Calculated properties

With MACE-MPA-0 (machine-learned potential), we obtain for Ti2CoNi3Al10 (Amm2) an average volume per atom of 14 Å3/atom.
Calculations on Li5CuO4 (P-1, no. 2) with r²SCAN yield an average volume per atom of 9 Å3/atom.
Calculations on FeNi6 (Immm, no. 71) with SevenNet-0 (machine-learned potential) yield an average volume per atom of 11 Å3/atom.
With PET-OMat-S (machine-learned potential), we obtain for caesium lead iodide (CsPbI3) (Cmcm, no. 63) an average volume per atom of 49 Å3/atom. In the lab, CsPbI3 (Pnma) shows a volume of 47.46 Å³/atom (295 K, diffraction).
With GGA-PBEsol, we obtain for silver(I) tellurite (Ag2TeO3) (P21/c, no. 14) an average volume per atom of 15 Å3/atom. Experiment gives it a volume of 15.13 Å³/atom (diffraction).
Calculations on Zr2Co (I4/mcm, no. 140) with r²SCAN yield an average volume per atom of 18 Å3/atom. When Zr2Co (I4/mcm) is measured, the volume is 18.62 Å³/atom (diffraction).
With r²SCAN, we obtain for Cs2CdGeS2O2 (C2, no. 5) an average volume per atom of 26 Å3/atom.
With GGA-PBEsol, we obtain for InGa3As2Sb2 (P-4m2, no. 115) an average volume per atom of 27 Å3/atom.